DFT results

Formula  Symmetry  System  Theory  Remark  Result  experimental value
Ge2WO5  C2/m  -  HSE06@PBE  -  calculated E<sub>g</sub>^dir 4.076 eV  -
TaW  Cmmm, No. 65  -  revPBE  doubtful: it includes the strain energy of another functional's geometry  total energy with respect to the P2/m structure -9.85 meV per atom  -
half-Heusler HfNiSi  -  -  LDA  -  directionally averaged hole effective mass (harmonic mean) 0.735 m_0  -
PdTe2  Pa-3  -  r²SCAN  -  cell volume per atom 24.7 A^3/atom  PdTe2 (P-3m1): volume = 23.90 Å³/atom (113 K, diffraction)
tetrataenite (FeNi)  -  -  PBEsol  -  cell volume per atom 10.8 A^3/atom  volume = 11.49 Å³/atom (diffraction)
magnesium germanium nitride  P3m1, No. 156  -  PET-OMat-S+D3(BJ) (machine-learned potential)  without LO-TO splitting  highest Γ-point phonon frequency 804 cm⁻¹  -
Zn2SeTe  R3m  -3% biaxial strain in the (0001) plane  PET-MAD-S 1.6 (machine-learned potential)  without LO-TO splitting  highest Γ-point phonon frequency 217 cm⁻¹  -
CsScF4  I-4m2  -  PBEsol  -  average high-frequency dielectric constant 2.200; polarization-averaged long-wavelength refractive index 1.483; n<sub>e</sub> − n<sub>o</sub> 0.010  -
CoPt7Ni6  C2/m  -  EAM (force field)  -  cell volume per atom 12.6 A^3/atom  -
gallium(II) selenide  -  two-dimensional crystal  PBE  -  unit cell dimension a 3.813 Å; mean distance to the closest neighbouring atom 2.482 Å; thickness between the outermost atoms 4.821 Å  -
B2Te5  I4/m  -  optB88-vdW  -  directionally averaged hole effective mass (harmonic mean) 0.301 m_0  -
Hf2MoN3  I4/mmm  -  PBEsol  -  enthalpy of formation -1.44 eV/atom  -
ordered PbSnSTe<sub>0.5</sub>Se<sub>0.5</sub>  Pmm2, No. 25  biaxially strained by +3% in the (001) plane, cell otherwise fixed  PET-MAD-S 1.6 (machine-learned potential)  -  E<sub>strained</sub> − E<sub>unstrained</sub> 14.46 meV per atom; avg. in-plane stress (+ = tension) 2.407 GPa  -
AgCo  P-6m2  -  PW91  doubtful: it includes the strain energy of another functional's geometry  enthalpy of formation 0.46 eV/atom  -
Ga<sub>2</sub>Al<sub>5</sub>P<sub>2</sub>As<sub>5</sub>  R3m, No. 160  uniaxially strained by -3% along [1-100]  PBE  -  directionally averaged hole effective mass (harmonic mean) 0.208 m_0; E<sub>strained</sub> − E<sub>unstrained</sub> 7.230 meV per atom; uniaxial stress (tension positive) -3.327 GPa  -
Na<sub>2</sub>Cu<sub>4</sub>S<sub>3</sub>  C2/m, No. 12  (010) biaxial strain, ε = +1.2%  HSE06  -  calculated energy band gap 0.70 eV  -